Computed values

r2SCAN+rVV10 gives SiO2 [#13] a formation energy of -3.03 eV per atom. Measurements on SiO2 (alpha quartz, P3121) find a formation enthalpy of -910.94 kJ/mol.
r²SCAN predicts that Na3CaOF3 [#221] has a formation energy of -2.76 eV per atom.
r²SCAN predicts that BaAc2O4 [#166] has a formation energy of -3.36 eV per atom.
r²SCAN gives CaMgGe3 [#223] a formation energy of -0.19 eV per atom.
r2SCAN+rVV10 gives α-Hg [R-3m] (no spin) a formation energy of 0.00 eV per atom.
r²SCAN gives Ta5C4N [#166] a formation energy of -0.76 eV per atom.
r²SCAN gives Yb2PaN3 [#12] a formation energy of -1.80 eV per atom.
r²SCAN gives CoPt [#141] a formation energy of -0.10 eV per atom. When CoPt (P4/mmm) is measured, the formation enthalpy is -25 kJ/mol, or -0.13 eV/atom (thermochemical compilation).
r2SCAN+rVV10 gives MgWN2 [#160] a formation energy of -1.10 eV per atom.
r²SCAN predicts that Lu17HfZr7Al15C32 [Cm] has a formation energy of -0.62 eV per atom.
r2SCAN+rVV10 gives HgZnGa3As3Se2 [#1] a formation energy of -0.46 eV per atom.
r2SCAN+rVV10 gives Ba2PI [R-3m] a formation energy of -1.71 eV per atom.
r2SCAN+rVV10 predicts that InGa2Sb2As [Cmc21] has a formation energy of -0.25 eV per atom.
r²SCAN predicts that Sc2CoIn [#225] has a formation energy of -0.38 eV per atom.
r²SCAN predicts that eskolaite (Cr2O3) has a formation energy of -2.44 eV per atom. In experiments on Cr2O3 (R-3c), the formation enthalpy is -1139.7 kJ/mol (298 K).
r²SCAN predicts that V4GaSiC2 [#187] has a formation energy of -0.58 eV per atom.
r2SCAN+rVV10 gives IrN4F2 [#88] a formation energy of -0.64 eV per atom.
r²SCAN gives Ba4Al6O12(O2) [#42] a formation energy of -3.15 eV per atom.
r2SCAN+rVV10 gives Al2SeS2 [#9] a formation energy of -1.15 eV per atom.
r²SCAN gives La3O4(NO3) [#65] a formation energy of -2.66 eV per atom.
r²SCAN gives KSr2Ni2Ir4Si4As2 [#139] a formation energy of -0.69 eV per atom.
r²SCAN predicts that CaMg2B14C6N8 [P-3] has a formation energy of -0.69 eV per atom.
GGA-PBEsol gives Ag3Sb [#194] a formation energy of 0.02 eV per atom. When Ag3Sb (Pmm2) is measured, the formation enthalpy is 1.13 kJ/mol (powder, EMF of galvanic cells against temperature).